Calculated properties

* rhombohedral AgCrSeTe [#160]: PBEsol density of states within about 0.2 eV of the Fermi level 0.437 states/eV per atom, mean Fermi velocity 3.693 10⁵ m/s, spin polarisation near the Fermi level 97.00 %, largest spin moment on one atom 2.903 μB
* CrSi2 [P6422], -2.25% biaxial strain in the (0001) plane: PBE lowest optical phonon at the zone centre (negative if imaginary) 205.6 cm⁻¹
* rhombohedral HfTa₂Nb₂C₅ [#160]: r2SCAN formation energy -0.8 eV/atom
* PbO, sheet, +3% uniaxial strain in its plane, at right angles to a shortest lattice vector, other dimensions held: rSCAN electron affinity 2.0 eV
* Ti2HfCN2 [P3m1]: LDA (VWN) density of states within about 0.2 eV of the Fermi level 0.356 states/eV per atom
* orthorhombic Co₃Pt₃Al₂ [#69], ferromagnetic order: WC magnetic moment 0.6 μB/atom
* Mn [Im-3m]: PBEsol (remark: not the ground state) volume 10 Å³/atom [measured: Mn (I-43m): volume 12.21 Å³/atom (298 K, diffraction)]
* monoclinic HgP₄ [#14]: r2SCAN transverse speed of sound in a polycrystal 2.103 km/s, elastic Debye temperature 250.2 K
* Ni4Bi3Sb [P-6m2]: PBEsol theoretical band gap 0.0 eV
* tetragonal Zr₃Ti₂O₁₀ [#139], at 4.5 GPa: PBE lattice constant a 3.523 Å, lattice constant c 24.94 Å, density 5.680 g/cm³, mean distance to the nearest neighbour 2.145 Å, shortest distance from Zr to its first shell of neighbours 2.178 Å, longest distance from Zr to its first shell of neighbours 2.180 Å
* orthorhombic NbV₂C₂Sn [#44], at 3 GPa: r2SCAN theoretical band gap 0.0 eV
* monoclinic CoNi₃Si₄ [#6], under uniaxial strain of +1% in the [010] direction: PBE volume 12 Å³/atom